crystal; space group; system; measured; functional; remark; result
zirconium tin carbide MAX phase; -; -; -; HSEsol; -; bulk modulus B 146 GPa
gamma-germanium(IV) nitride; -; -; -; revPBE+D3; -; computed band gap Eg 2.23 eV
rutile magnesium difluoride; P42/mnm, tetragonal; -; a = 4.64, c = 3.06 Å (rutile); HSE06; -; "unit-cell edge length a 4.644 Å; c-axis length 3.052 Å"
NaNO2; Imm2; on the r2SCAN structure; volume 13.83 Å³/atom (diffraction); AFQMC; in a supercell of 12 atoms, carried to the infinite crystal by the RPA; V/N 12.9 Å^3/atom
B4C; Cm; -; "B4C (R-3m): longitudinal speed of sound 13.3 km/s (ceramic, elastic shock wave velocity), transverse speed of sound 8.78 km/s (ceramic, 298 K, hot-pressed, 97% purity, about 99% dense, unstressed, ultrasonic pulse-echo); B4C (rhombohedral, R-3m): Debye temperature 1300 K"; revPBE; -; "vL 14.1 km s⁻¹; transverse acoustic velocity 8.87 km s⁻¹; θD 1488 K"
LaPdBi; F-43m; -; band gap 0.05 eV (polycrystal, Arrhenius slope of high-temperature resistivity); HSE06; -; computed band gap Eg 0.47 eV
Pt2Ho; Fd-3m, cubic; -; -; PBE+D3; -; formation energy from the elements -1.09 eV/atom
B2 PdAl; Pm-3m; -; -; PET-OMat (a learned potential that was trained on PBE), at its own relaxed structure and not DFT's; -; V/N 14.6 Å^3/atom
Ca4GdO(BO3)3; Cm; -; -; HSEsol; -; "elastic modulus C33 174 GPa; elastic modulus C44 30.2 GPa; elastic modulus C66 54.1 GPa"
potassium nonahydridorhenate(VII); P-62m, hexagonal; at the r2SCAN geometry; -; DD-r2SCANH with spin-orbit coupling; -; computed band gap Eg 8.13 eV
diamond-cubic germanium; -; -; bulk modulus 77 GPa (diamond structure, single crystal); r2SCAN, Reuss's bound at 300 K; -; bulk modulus B 69 GPa
RbYTe2O6; Pnma, orthorhombic; -; a = 13.728, b = 6.041, c = 8.632 Å (298 K, diffraction, on the paper's own axes); revPBE; -; "unit-cell edge length a 14.517 Å; unit-cell edge length b 6.122 Å; c-axis length 9.414 Å"
Heusler SnCuRh2; -; -; a = 6.146 Å (Heusler); OFR2; -; unit-cell edge length a 6.131 Å
lithium tetrahydroborate; Pnma, orthorhombic; -; -; HSEsol; -; computed minimum direct band gap 8.26 eV
Gd2Ba3P4S16; Pbcn, orthorhombic; -; volume 24.87 Å³/atom (293 K, diffraction); BEEF-vdW; -; V/N 26.5 Å^3/atom
Co3LuB2; P6/mmm, hexagonal; -; -; revPBE+D3; -; formation energy from the elements -0.58 eV/atom